[r2SCAN+rVV10] PtSnO4 [Cmmm] (remark: doubtful: it includes the strain energy of another functional's geometry): enthalpy of formation = -1.31 eV per atom
[HSE06+D3(BJ)] SO3 [P2_1/c], under biaxial strain of +3% in the (010) plane (remark: without LO-TO splitting): maximum zone-center phonon frequency (no LO-TO splitting) = 1560 cm⁻¹
[PET-OMat-S (machine-learned potential)] Pb3GeSn2 [P3m1]: K_0 = 31 GPa
[GGA-PBEsol] Ag2CuAu3 [C2/m], uniaxial strain ε = +1.5% along [010]: D(E) averaged from about 0.2 eV below to about 0.2 eV above E_F = 0.262 states/eV per atom, strain energy = 0.505 meV atom⁻¹, σ_uniaxial (tensile > 0) = 0.705 GPa
[r²SCAN] alpha-V2O5 [Pmmn], -1.5% biaxial strain in the (100) plane (remark: without LO-TO splitting): maximum zone-center phonon frequency (no LO-TO splitting) = 1053 cm⁻¹; vs experimental value: unstrained V2O5 (Pmmn): highest zone-centre phonon = 992 cm⁻¹ (Raman spectroscopy)
[GGA-PBEsol] PbO2 [Pnnm]: lowest optical phonon frequency at Γ (imaginary shown as negative) = 13.07 cm⁻¹
[r²SCAN] CuAl2-type NiTa2: C33 = 403.4 GPa, C44 = 98.96 GPa, Poisson's ratio ν_H in the Hill approximation = 0.319, polycrystalline P-wave velocity = 4.871 km s⁻¹, shear sound speed (polycrystalline) = 2.514 km s⁻¹, Debye temperature Θ_D from the average sound velocity = 336.2 K
[EAM (force field)] tetrataenite (FeNi), under biaxial strain of +1% in the (110) plane: lowest optical phonon frequency at Γ (imaginary shown as negative) = 320.7 cm⁻¹